Computed values

1. InB$_3$AsBi$_3$ [Amm2, no. 38]: GGA-PBEsol lowest optical phonon at the zone centre (negative if imaginary) 42.28 cm⁻¹
2. Y$_2$CuAu [Fm$\bar{3}$m, no. 225]: r²SCAN elastic constant C44 36.02 GPa, Poisson's ratio (Hill average) 0.321, longitudinal speed of sound in a polycrystal 4.008 km/s, transverse speed of sound in a polycrystal 2.058 km/s, elastic Debye temperature 244.9 K
3. Ir$_3$Zn [I4/mmm, no. 139]: HSE06 volume 14 Å³ per atom
4. Pb$_4$STe$_3$ [C2/m, no. 12], +1.5% strain applied along the [010] axis: r²SCAN lowest optical phonon at the zone centre (negative if imaginary) -40.47 cm⁻¹
5. ZrTiNb2N2 [Pm], on the lattice of ZrTiMo2N2: GGA-PBEsol density of states within about 0.2 eV of the Fermi level 0.425 states/eV per atom, Drude plasma energy (mean over directions) 3.069 eV, resistivity times mean free path, ρλ (mean over directions) 19.76 10⁻¹⁶ Ω m²
6. Ba2Cu2STeSe [Cm], +1% biaxial strain in the (001) plane: r2SCAN+D3(BJ)-ATM energy relative to the unstrained cell 1.106 meV/atom, mean in-plane stress, positive in tension 0.680 GPa
7. CdZn$_3$S$_2$Te$_2$ [Pm, no. 6]: HSE06 lattice constant a 7.219 Å, lattice constant b 4.174 Å, lattice constant c 7.251 Å, density 5.067 g/cm³, mean distance to the nearest neighbour 2.447 Å, β of the conventional cell 109.7 °
8. AlNbO$_4$ (aluminum niobate) [P2$_1$/c, no. 14]: HSE06+BSE binding energy of the lowest direct exciton 0.483 eV, refractive index at 589 nm with excitons 2.335
9. CaIrO3-type magnesium metagermanate: GGA-PBEsol calculated band gap 2.8 eV [lab value: MgGeO3 (Pbca): optical gap 5.68 eV (polycrystal, 295 K, diffuse reflectance)]
10. Na$_2$CdSnTe$_4$ [I$\bar{4}$, no. 82]: HISS+SOC volume 38 Å³ per atom
11. Ag4ICl3 [Pm-3m]: vdW-DF-cx (remark: doubtful: it includes the strain energy of another functional's geometry) energy of mixing from AgCl and AgI in the Fm-3m structure 16.70 meV/atom
12. Ag$_2$WTe$_4$ [I$\bar{4}$2m, no. 121]: BEEF-vdW lowest optical phonon at the zone centre (negative if imaginary) 35.23 cm⁻¹
13. Ta3InB [Pm-3m], on the lattice of Zr3InB: GGA-PBEsol density of states within about 0.2 eV of the Fermi level 1.292 states/eV per atom, Drude plasma energy (mean over directions) 3.229 eV, resistivity times mean free path, ρλ (mean over directions) 11.09 10⁻¹⁶ Ω m²
14. In$_4$GeS$_3$ [I4/mmm, no. 139], under uniaxial strain of +2% in the [100] direction, other dimensions fixed: r²SCAN density of states within about 0.2 eV of the Fermi level 0.249 states/eV per atom, energy relative to the unstrained cell 2.703 meV/atom, uniaxial stress, positive in tension 1.947 GPa
15. LaPdGaN [P4/nmm, no. 129]: HSE06 bulk modulus 119 GPa
16. TaNbO$_2$Br$_4$I$_2$ [Cm, no. 8]: r2SCAN+D3(BJ) hole mass (harmonic mean over directions) 1.414 m_e, highest zone-centre vibration of the computed cell 412.9 cm⁻¹